Calculated properties

We ran r2SCANh on LiSi₂As₃ (Cmc2₁) and found that its atomic volume is 21.5 Å³/atom.
We ran DFT (PBEsol) on LiPd₂Ag₂ intermetallic (P6₃/mmc) and found that its atomic volume is 15.0 Å³/atom.
When Sc₃B₃N (Cmcm) is calculated with DFT (PBEsol), the atomic volume is 11.1 Å³/atom.
When Ca₃CdO₄ (calcium cadmium oxide) (Pm-3m) is calculated with DFT (r2SCAN), the atomic volume is 13.6 Å³/atom.
We ran r2SCAN+rVV10 on K2NiTe2 (Immm) and found that its atomic volume is 30.5 Å³/atom.
When MoTe (molybdenum telluride) (P6₃/m) is calculated with DFT (r2SCAN), the atomic volume is 29.1 Å³/atom.
When LiReC (lithium rhenium carbide) (F-43m) is calculated with DFT (r2SCAN), the atomic volume is 9.9 Å³/atom.
We ran DFT (r2SCAN) on Na2Cu4TiWTe8 (I-4m2) and found that its atomic volume is 33.0 Å³/atom.
We ran r2SCAN+rVV10 on ZnN4H8Cl2 (C2/m) and found that its atomic volume is 9.2 Å³/atom. In experiments on ZnN4H8Cl2 (C2/m), the volume is 9.44 Å³/atom (diffraction).
We ran r2SCAN+rVV10 on In₄Al₁₅BAs₂₀ (P1) and found that its atomic volume is 23.1 Å³/atom.
When LiAgSb (lithium silver antimonide) (F-43m) is calculated with DFT (r2SCAN), the atomic volume is 21.6 Å³/atom.
When LiCo(PO₄)F (P-1) is calculated with r2SCAN+U, the atomic volume is 10.7 Å³/atom.
We ran DFT (r2SCAN) on Au₃Ga intermetallic (Cmce) and found that its atomic volume is 17.2 Å³/atom.
When BaBeSi (P63/mmc) is calculated with DFT (r2SCAN), the atomic volume is 24.4 Å³/atom.
We ran r2SCAN+U on TaVO5 (P4/n) and found that its atomic volume is 13.0 Å³/atom. Experimentally, TaVO5 (Pnma) has a volume of 16.19 Å³/atom (diffraction).
We ran r2SCAN+D4 on brannerite-type cadmium metavanadate and found that its atomic volume is 11.8 Å³/atom. Experimentally, CdV2O6 (C2/m) has a volume of 12.01 Å³/atom (diffraction).